First-principles data

[GGA-PBE] rhombohedral lanthanum tungsten oxide La2WO6 (No. 148): calculated bandgap = 3.05 eV
[revTPSS] cubic scandium aluminum nitride Sc3AlN4 (No. 221): calculated bandgap = 0.39 eV
[r2SCAN+rVV10] NbWS4 (Cm): calculated bandgap = 0.00 eV
[PBEsol+D3(BJ)] BaSbCl (Cc): calculated bandgap = 0.00 eV
[GGA-PBE] monoclinic niobium tin platinum sulfide NbSnPtS6 (No. 8): calculated bandgap = 0.00 eV
[HSE] monoclinic TiGe2O6 (No. 5): calculated bandgap = 5.84 eV
[PBE+D3(BJ)] monoclinic bismuth indium selenide BiInSe3 (No. 11), two-dimensional crystal, 2-layer: calculated bandgap = 0.57 eV [experiment: BiInSe3 (alloy, R-3m): band gap = 0.85 eV (film, optical)]
[HSE06@PBE] InAl2As3 (I-4m2), (100) surface, 8.2 Å film: calculated bandgap = 1.67 eV
[PW91] hexagonal nickel germanide Ni2Ge (No. 194), (11-20) face, t_film = 7.9 Å: calculated bandgap = 0.00 eV
[GGA-PBEsol] rhombohedral K4SeTe (No. 166), (11-20) face, t_film = 5.6 Å: calculated bandgap = 1.91 eV
[GGA-PBE] trigonal CdAs2O6 (No. 162), (11-20) face, t_film = 4.9 Å: calculated bandgap = 2.33 eV
[GGA-PBEsol] rubidium calcium hydride Rb2CaH4, (001) surface slab, film thickness ~15 Å: calculated bandgap = 3.02 eV